DFT results

Crystal, Symmetry, Case, experiment, Method, Calculated band gap [eV]
FeCo3, P2/m, -, -, LDA, 0.0
LuScSbBi, "R3m, no. 160", "(11-20) surface, film 8.6 angstroms in thickness", -, WC, 0.0
Si3GeSn2, P3m1, "(11-20) surface, 4.2 Å film, hydrogen-capped", -, HSE06, 2.7
galena (PbS), -, "(110) surface, film 6.4 angstroms in thickness", "bulk PbS (cubic, Fm-3m): band gap 0.41 eV (298 K)", WC, 0.0
WTiO4, "I-4m2, no. 119", -, -, LDA, 0.0
RuNiGe2, "P21, no. 4", "(001) surface, film 4.7 angstroms in thickness", -, r2SCAN, 0.0
NbCd3, "Pm-3m, no. 221", "(111) surface, film 9.8 angstroms in thickness", -, PBEsol, 0.0
Sr2ZrTiO6, "Fm-3m, no. 225", -, -, r2SCAN, 2.9
Sr2CaF6, "P-3m1, no. 164", "(11-20) surface, film 3.9 angstroms in thickness", -, HSE06@PBE, 7.9
bct Sn, I4/mmm, "(100) surface, 7.9 Å film", bulk Sn (Fd-3m): band gap 0 eV (at an unstated temperature), PBEsol, 0.0
rock-salt NaBr, Fm-3m, "(001) surface, 14.8 Å film", "bulk NaBr (rock-salt, Fm-3m): band gap 7.5 eV (approximate)", PBE+D3, 4.3
Cs4BiNbBr4Cl8, "C2/m, no. 12", -, -, HSE06@PBE, 1.7